formula; symmetry; expt.; functional; result
RuAl; P213; RuAl (B2, Pm-3m): density 7.95 g/cm³; DFT-LDA; "density 7.890 g/cm³; mean distance to the nearest neighbour 2.434 Å; lattice constant a 4.759 Å; mean distance from the Al site to its 13 nearest neighbours 2.731 Å"
Cs2Pb2Cl3Br3; P-4m2; -; DFT (PBE); "density 4.189 g/cm³; mean distance to the nearest neighbour 3.156 Å; lattice constant a 5.885 Å; lattice constant c 11.75 Å; mean distance from the Pb site to its 6 nearest neighbours 2.941 Å"
WTiSe2Te2; P-6m2; -; r2SCAN+D3(BJ); "density 7.564 g/cm³; mean distance to the nearest neighbour 2.650 Å; lattice constant a 3.466 Å; lattice constant c 13.61 Å; mean distance from the Ti site to its 6 nearest neighbours 2.732 Å"
Mn2RuPtSb2; Pmn21; -; DFT (PBEsol); "density 10.61 g/cm³; mean distance to the nearest neighbour 2.598 Å; lattice constant a 3.862 Å; lattice constant b 6.689 Å; lattice constant c 7.869 Å; mean distance from the Sb site to its 9 nearest neighbours 2.774 Å"
W3ReS4Se4; P3m1; -; PBE+D3(BJ); "density 8.874 g/cm³; mean distance to the nearest neighbour 2.456 Å; lattice constant a 3.202 Å; lattice constant c 24.90 Å; mean distance from the Re site to its 6 nearest neighbours 2.469 Å"
PbHgSSe; R3m; -; DFT (PBEsol); "density 8.924 g/cm³; mean distance to the nearest neighbour 2.836 Å; lattice constant a 4.116 Å; lattice constant c 19.74 Å; mean distance from the Hg site to its 3 nearest neighbours 2.782 Å"
CoSi; P63/mmc; CoSi (P213): density 6.58 g/cm³; DFT (PBEsol); "density 5.017 g/cm³; mean distance to the nearest neighbour 2.220 Å; lattice constant a 3.871 Å; lattice constant c 4.440 Å; shortest distance from Co to another atom 2.220 Å"
BaSrPb2O6; P4/mmm; -; DFT (PBE); "density 7.551 g/cm³; mean distance to the nearest neighbour 2.332 Å; lattice constant a 4.324 Å; lattice constant c 8.647 Å; mean distance from the Pb site to its 6 nearest neighbours 2.162 Å"
Ta2AgAl; Pmmm; -; DFT (PBEsol); "density 12.39 g/cm³; mean distance to the nearest neighbour 2.728 Å; lattice constant a 2.842 Å; lattice constant b 4.239 Å; lattice constant c 5.528 Å; mean distance from the Ag site to its 12 nearest neighbours 2.881 Å"
antifluorite Na2Se; Fm-3m; density 2.625 g/cm³ (283 K), a = 6.81 Å (fluorite, X-ray diffraction); DFT-LDA; "density 2.816 g/cm³; mean distance to the nearest neighbour 2.882 Å; lattice constant a 6.655 Å; mean distance from the Na site to its 4 nearest neighbours 2.882 Å"
CdAl7; P4/mmm; -; DFT (PBEsol); "density 3.679 g/cm³; mean distance to the nearest neighbour 2.849 Å; lattice constant a 5.789 Å; lattice constant c 4.058 Å; mean distance from the Cd site to its 12 nearest neighbours 2.911 Å"
SiS2; P3121; SiS2 (orthorhombic, Ibam): density 2.04 g/cm³; DFT (PBEsol); "density 2.432 g/cm³; mean distance to the nearest neighbour 2.143 Å; lattice constant a 5.680 Å; lattice constant c 6.759 Å; mean distance from the S site to its 2 nearest neighbours 2.146 Å"
PbSi3C2Ge2; R3m; -; rev-vdW-DF2; "density 5.750 g/cm³; mean distance to the nearest neighbour 2.163 Å; lattice constant a 3.189 Å; lattice constant c 45.32 Å; mean distance from the Pb site to its first shell of neighbours 2.451 Å"
YAl3N4; Pm; -; DFT (PBEsol); "density 3.875 g/cm³; mean distance to the nearest neighbour 1.917 Å; lattice constant a 5.144 Å; lattice constant b 3.262 Å; lattice constant c 5.770 Å; β of the conventional cell 90.96 °"
AlInN2; Pm; -; DFT (PBEsol); "density 6.730 g/cm³; mean distance to the nearest neighbour 2.118 Å; lattice constant a 5.367 Å; lattice constant b 3.076 Å; lattice constant c 7.614 Å; β of the conventional cell 90.07 °"
MgO2; R-3m; MgO2 (Pa-3): density 3.3 g/cm³; DFT (PBEsol); "density 3.120 g/cm³; mean distance to the nearest neighbour 1.677 Å; lattice constant a 3.163 Å; lattice constant c 10.37 Å; mean distance from the O site to its first shell of neighbours 1.477 Å"
bilayer Ruddlesden-Popper Sr3Mo2O7; -; a = 3.967, c = 20.588 Å (powder, X-ray diffraction); DFT (PBE); "density 5.733 g/cm³; mean distance to the nearest neighbour 2.144 Å; lattice constant a 3.993 Å; lattice constant c 20.59 Å; mean distance from the Mo site to its 6 nearest neighbours 2.004 Å"
Hg6TeS2Se3; C2; -; DFT (PBEsol); "density 7.888 g/cm³; mean distance to the nearest neighbour 2.601 Å; lattice constant a 13.68 Å; lattice constant b 6.123 Å; lattice constant c 8.644 Å; β of the conventional cell 108.4 °"
Ti3Nb2Al11; P4mm; -; DFT (PBEsol); "density 4.158 g/cm³; mean distance to the nearest neighbour 2.746 Å; lattice constant a 3.883 Å; lattice constant c 16.59 Å; mean distance from the Nb site to its 12 nearest neighbours 2.820 Å"
SnZnO2; C2/m; -; r2SCAN meta-GGA; "density 6.718 g/cm³; mean distance to the nearest neighbour 2.089 Å; lattice constant a 11.71 Å; lattice constant b 3.067 Å; lattice constant c 6.352 Å; β of the conventional cell 110.6 °"
LiFeH4; Cmmm; -; DFT (PBE); "density 2.415 g/cm³; mean distance to the nearest neighbour 1.639 Å; lattice constant a 5.639 Å; lattice constant c 2.530 Å; mean distance from the H site to its 3 nearest neighbours 1.765 Å"
PtPdGeSi; P21; -; DFT (PBE); "density 9.954 g/cm³; mean distance to the nearest neighbour 2.470 Å; lattice constant a 4.909 Å; lattice constant b 4.632 Å; lattice constant c 5.999 Å; β of the conventional cell 100.4 °"
ordered Cd0.75Hg0.25Se; P3m1; -; DFT (PBEsol); "density 6.226 g/cm³; mean distance to the nearest neighbour 2.643 Å; lattice constant a 4.318 Å; lattice constant c 28.20 Å; mean distance from the Se site to its 4 nearest neighbours 2.644 Å"
Pb2TiRuO6; Pmm2; -; DFT (PBE); "density 8.641 g/cm³; mean distance to the nearest neighbour 2.067 Å; lattice constant a 3.950 Å; lattice constant b 8.010 Å; lattice constant c 4.004 Å; mean distance from the Ru site to its 6 nearest neighbours 2.005 Å"